1. trigonal Hf3Zr2RuN6 (space group P3m1): HISS volume 12 Å³/atom
2. tetragonal RuNiAl2 (space group P4/mmm): r2SCAN meta-GGA lowest optical phonon at the zone centre (negative if imaginary) 169.4 cm⁻¹
3. rhombohedral Co2Ru2Ni3 (space group R3m): SevenNet-l3i5 (machine-learned potential) formation energy 0.1 eV/atom
4. RbFeCl3 (space group Pm-3m): DFT-LDA density of states within about 0.4 eV of the Fermi level 0.852 states/eV per atom, largest spin moment on one atom 3.201 μB [experiment: RbFeCl3 (P63/mmc): ordered moment 2 μB (for Fe, 1.6 K, neutron powder diffraction)]
5. tetragonal HfVO4 (space group P-42_1m): PET-OMat-S (machine-learned potential) shear modulus (Hill average) 102.4 GPa, Young's modulus (Hill average) 264.9 GPa, elastic constant C11 284.9 GPa, elastic constant C12 191.6 GPa, elastic constant C13 149.3 GPa, elastic constant C33 380.4 GPa
6. rhombohedral Ca2OsBiO6 (space group R-3): DFT-LDA magnetic moment 0.3 μB/atom
7. hcp cobalt metal (space group P6_3/mmc): SevenNet-0 (machine-learned potential) shear modulus (Hill average) 65.33 GPa, Young's modulus (Hill average) 152.8 GPa, elastic constant C11 162.0 GPa, elastic constant C12 62.40 GPa, elastic constant C13 8.82 GPa, elastic constant C33 209.1 GPa [experiment: shear modulus 76 GPa (ε, hexagonal), Young's modulus 207 GPa (298 K), C11 307 GPa (hcp, 298 K), C12 165 GPa (single crystal, 300 K), C13 102.7 GPa (hcp, single crystal, 298 K), C33 358.1 GPa (hcp, single crystal, 298 K)]
8. tetragonal FeAu8 (space group I4/mmm): MACE-MPA-0 (machine-learned potential) lowest optical phonon at the zone centre (negative if imaginary) 50.94 cm⁻¹
9. tetragonal YTiGe (space group P4/nmm): MACE-MPA-0 (machine-learned potential) elastic constant C44 55.47 GPa, Poisson's ratio (Hill average) 0.230, longitudinal speed of sound in a polycrystal 5.286 km/s, transverse speed of sound in a polycrystal 3.130 km/s, elastic Debye temperature 374.7 K
10. rhombohedral Nb2Mn3Co (space group R-3m): r2SCAN meta-GGA volume 13 Å³/atom
11. orthorhombic Fe3Ir2PdNi6 (space group Pmm2): MACE-MPA-0 (machine-learned potential) bulk modulus 214 GPa
12. cubic CaWF6 (space group Fm-3m): r2SCAN meta-GGA lattice constant a 8.436 Å, density 3.738 g/cm³, mean distance to the nearest neighbour 2.005 Å
13. orthorhombic V6MoFe (space group Cmmm): LAK density of states within about 0.2 eV of the Fermi level 1.061 states/eV per atom
14. Ba2RuFeSe6 (space group Fm-3m): WC density of states within about 0.2 eV of the Fermi level 1.141 states/eV per atom, spin polarisation near the Fermi level -8.95 %, largest spin moment on one atom 2.750 μB
15. tetragonal Au5Pd2Zn (space group I4/mmm): MACE-MPA-0 (machine-learned potential) bulk modulus 134 GPa
16. SeO2 (space group Pmc21), -2% biaxial strain in the (010) plane: HSE06+D3 strain normal to the (010) plane 1.264 %
17. tetragonal CsNaPo (space group P4/nmm): HSE06 hybrid DFT calculated smallest direct gap 2.123 eV, median energy of the optical transitions 5.026 eV
18. tetragonal TiZnMg2 (space group P4/mmm): TM density of states within about 0.2 eV of the Fermi level 0.817 states/eV per atom, mean Fermi velocity 3.300 10⁵ m/s
19. trigonal Ba6NiCu (space group P-31c): PET-OMat-S (machine-learned potential) bulk modulus 12 GPa
20. monoclinic CdPbHg4Zn2Te8 (space group Cm): HSE06 hybrid DFT calculated band gap 0.7 eV
21. tetragonal Ba2NiP2 (space group I4/mmm), at 2 GPa: DFT (PBEsol) (remark: doubtful: the average over energy may be far from the value at the Fermi level itself, and can even change the other way) density of states within about 0.2 eV of the Fermi level 0.911 states/eV per atom
22. Pb2Ge3O8 (space group C2/m): SevenNet-l3i5 (machine-learned potential) volume 14 Å³/atom
23. tetragonal Cs2PbCl2At2 (space group I4/mmm): HSE06 hybrid DFT formation energy -1.6 eV/atom
24. tetragonal La2ScAlO6 (space group I4/m), keeping the La2LuAlO6 lattice: HSE06+BSE reflectance at 589 nm 13.02 %, refractive index at 589 nm 2.129